Calculated properties

CuAg₃ [Pm3̄m] by PBEsol (remark: without LO-TO splitting) => ω_max(Γ) 192 cm^-1
MoRuCo [P6₃/mmc] by PET-OMat-S (machine-learned potential) (remark: without LO-TO splitting) => ω_max(Γ) 256 cm^-1
Hg₄ZnSeTe₄ [Cm] by PET-MAD-S 1.6 (machine-learned potential) (remark: without LO-TO splitting) => ω_max(Γ) 200 cm^-1
Gd2Zr2O7 [C2/m] by rigid-ion Morse (force field) (remark: without LO-TO splitting) => ω_max(Γ) 1024 cm^-1
Hf₄V₂Ge₅ [Ibam] by PET-OMat-S (machine-learned potential) (remark: without LO-TO splitting) => ω_max(Γ) 293 cm^-1
hexagonal close-packed nickel, (101̄0) biaxial strain, ε = -3% by r2SCAN (remark: without LO-TO splitting) => ω_max(Γ) 305 cm^-1
Al₅B₂P₅As₂ [Imm2] by MACE-MPA-0 (machine-learned potential) (remark: without LO-TO splitting) => ω_max(Γ) 463 cm^-1
YNi₂Ga₂ [Fddd] by HSE06 (remark: without LO-TO splitting) => ω_max(Γ) 289 cm^-1
Fe2Co2Pd3 [R3m] by PBEsol (remark: without LO-TO splitting) => ω_max(Γ) 272 cm^-1
Mo₄CoGaS₈ [F4̄3m] by MACE-MPA-0 (machine-learned potential) (remark: without LO-TO splitting) => ω_max(Γ) 505 cm^-1
MgW5Se8 [F-43m] by PET-OMat-S (machine-learned potential) (remark: without LO-TO splitting) => ω_max(Γ) 353 cm^-1
cubic perovskite BaSiO3 [Pm-3m] by GAM (remark: without LO-TO splitting) => ω_max(Γ) 470 cm^-1
bismuth selenoiodide [P2₁/m] by SevenNet-l3i5+D3(BJ) (machine-learned potential) (remark: without LO-TO splitting) => ω_max(Γ) 168 cm^-1; vs measured: BiSeI (Pnma): highest zone-centre phonon 181 cm⁻¹ (film, Raman)
Co₃Pt₄Cu [P4/mmm] by PBEsol (remark: without LO-TO splitting) => ω_max(Γ) 267 cm^-1
TaW3 [Immm] by EAM (force field) (remark: without LO-TO splitting) => ω_max(Γ) 219 cm^-1
NbAl6 [C2/m] by PBEsol (remark: without LO-TO splitting) => ω_max(Γ) 335 cm^-1